Simulation summary

Formula & Space group & Case & Functional & Remark & Result & expt. \\
\hline
AlTaO4 & P1 & Cm order with 62% unlike pairs & PET-MAD-S 1.6 (machine-learned potential) & - & energy relative to the Cmc21 ordering -51.31 meV atom⁻¹ & - \\
Lu$_2$Fe$_3$Si$_5$ & Ibam & - & PET-OMat-S (machine-learned potential) & without LO-TO splitting & highest phonon wavenumber at q = 0 (without LO–TO splitting) 430 cm^-1 & - \\
HgZnGaP$_2$ & P2/m & - & LDA & - & calculated E$_g$ 0.00 eV & - \\
Mg2SO & P4/mmm & -1% biaxial strain in the (001) plane & PBE & - & calculated smallest direct gap 3.112 eV & - \\
GeSb$_2$Se$_2$Te$_2$ & - & ultrathin sheet, +1.2% biaxial strain in its plane & PBEsol & doubtful & E$_{vac}$ − E$_{VBM}$ 4.45 eV & - \\
CaNiV$_3$O$_8$ & R$\bar{3}$m & - & r2SCAN & - & largest on-site spin moment 1.630 μ_B & - \\
Si4GeSn3 & P2 & - & LDA & - & mean density of states in a window of roughly ±0.2 eV centred on E$_F$ 0.032 states/eV per atom & - \\
W$_2$MoO$_9$ & Cmmm & +1% biaxial strain in the (010) plane & PET-MAD-S 1.6 (machine-learned potential) & - & total energy per atom referenced to zero strain 3.946 meV atom⁻¹; half-trace of the in-plane stress tensor (compression negative) 4.223 GPa & - \\
VTa$_2$NbC$_4$ & Pmm2 & - & r2SCAN & - & lattice constant a 3.125 angstrom; cell length b 4.404 angstrom; c-axis length 6.232 angstrom; mass per unit volume 10.72 g/cm3; average distance from each atom to its closest neighbor 2.180 angstrom; minimum distance from C to its nearest neighbors 2.162 angstrom & - \\
wurtzite zinc telluride & P6$_3$mc & +2.4% biaxial strain in the (0001) plane & PBE & - & mean atomic volume 30.6 Å3/atom & unstrained ZnTe (P63mc): volume 27.59 Å³/atom (diffraction) \\
hexagonal La2O3 & P-3m1 & - & PET-OMat-S+D3(BJ) (machine-learned potential) & - & elastic stiffness constant C$_{44}$ 59.68 GPa & - \\
HfTi$_2$SiO$_8$ & Pmm2 & - & revTPSS & - & average electron effective mass 0.79 m0 & - \\
Zr$_3$Si$_3$N$_8$ & Imm2 & - & PBE & without LO-TO splitting & highest phonon wavenumber at q = 0 (without LO–TO splitting) 898 cm^-1 & - \\
SrMnSnO$_4$ & P2$_1$2$_1$2$_1$ & - & r2SCAN & - & net magnetization 0.00 Bohr magnetons per atom & - \\
PbZrO$_2$Se & P4mm & +2% biaxial strain in the (100) plane & PBE & doubtful & average electron effective mass 0.53 m0 & - \\
La$_5$YO$_9$ & P3m1 & - & PBE & - & mean atomic volume 16.2 Å3/atom & - \\
Mo3FeN4 & P2/m & - & PBE & - & mean atomic volume 9.8 Å3/atom & - \\
CoNi & R$\bar{3}$m & - & PBEsol & - & lattice constant a 2.443 angstrom; c-axis length 12.06 angstrom; mass per unit volume 9.405 g/cm3; average distance from each atom to its closest neighbor 2.443 angstrom & - \\
Cd4Si3GeN8 & P1 & - & PBEsol & - & mean atomic volume 12.1 Å3/atom & - \\
Sn4SSe2Te & Pmmm & on the lattice of Pb4SSe2Te & PBEsol & - & calculated E$_g$ 0.00 eV & - \\
W$_2$MoS$_6$ & P3m1 & -3% biaxial strain in the (0001) plane & rVV10 & - & calculated E$_g$ 1.00 eV & - \\
indium(I) iodide (InI) & - & ultrathin sheet & WC & - & calculated E$_g$ 1.92 eV & - \\
SnSi$_4$Ge$_5$ & I$\bar{4}$ & - & GLLB-SC & - & directional harmonic mean hole mass ⟨1/m$_h$*⟩⁻¹ 0.143 m0 & - \\
Ti$_7$C$_3$N$_4$ & I4mm & at 3 GPa & PBEsol & - & mean atomic volume 9.5 Å3/atom & - \\
MgCdZnO$_3$ & Cm & - & PBEsol & - & calculated E$_g$ 0.82 eV & - \\
wurtzite aluminum nitride & - & +3% uniaxial strain along [11-20], other dimensions held & PBE & - & calculated smallest direct gap 3.845 eV & unstrained AlN (hexagonal, P63mc): band gap 6.0 eV \\
Hg$_5$S$_2$Se$_2$Te & Imm2 & - & Stillinger-Weber (force field) & - & mean atomic volume 27.8 Å3/atom & - \\
NbPtSe$_4$ & P2/m & - & GFN1-xTB (tight binding) & - & mean atomic volume 18.2 Å3/atom & - \\
Na$_2$BaSnO$_4$ & P$\bar{6}$m2 & - & PBE & - & formation energy per atom -1.65 eV per atom & - \\
CoCu & P4/nmm & - & optB88-vdW & - & mean density of states in a window of roughly ±0.2 eV centred on E$_F$ 0.874 states/eV per atom; mean Fermi speed 3.395 10⁵ m/s; spin polarisation of the electronic states near the Fermi level -62.95 %; largest on-site spin moment 1.510 μ_B & - \\
magnesite (MgCO3) & R-3c & +2.4% uniaxial strain along [11-20] & PBE & - & calculated smallest direct gap 5.595 eV & - \\
Li$_2$SbOF$_5$ & P3$_1$ & -0.8% biaxial strain in the (0001) plane & PBE & - & mean atomic volume 11.4 Å3/atom & - \\